Computed values

At the r2SCAN level, SiC (Pnnm) (at 3 GPa) (remark: without LO-TO splitting) shows a highest phonon wavenumber at q = 0 (without LO–TO splitting) of 929 cm⁻¹. In the lab, SiC (3C (zinc blende), F-43m) at ambient pressure shows a highest zone-centre phonon of 797.5 cm⁻¹ (292 K, FTIR reflectance).

At the GFN1-xTB (tight binding) level, Ge3PbC4 (Pm) shows a cell volume per atom of 15.2 A^3/atom.